First-principles data

According to GGA-PBEsol, AlB2-type hafnium diboride has a bulk elastic modulus of 266 GPa. As measured, it has a bulk modulus of 222 GPa. At the LDA level, fluorite-type strontium dichloride (space group Fm-3m) (at 1.5 GPa) shows a polycrystalline shear modulus in the Voigt-Reuss-Hill approximation of 17.74 GPa, a Young's modulus (Voigt–Reuss–Hill average) of 47.69 GPa, a C<sub>11</sub> of 90.68 GPa, a C<sub>12</sub> of 30.97 GPa and a C<sub>44</sub> of 12.35 GPa. Measurements on SrCl2 (Fm-3m) at ambient pressure find a C44 of 9.72 GPa (195 K, ultrasonic pulse echo). Measurements on SrCl2 (fluorite, Fm-3m) at ambient pressure find a shear modulus of 14.34 GPa (300 K, Hill average of single-crystal constants, pulse ultrasonic elastic constants), a C11 of 68 GPa (single crystal, 300 K, ultrasonic) and a C12 of 16 GPa (single crystal, 300 K, ultrasonic).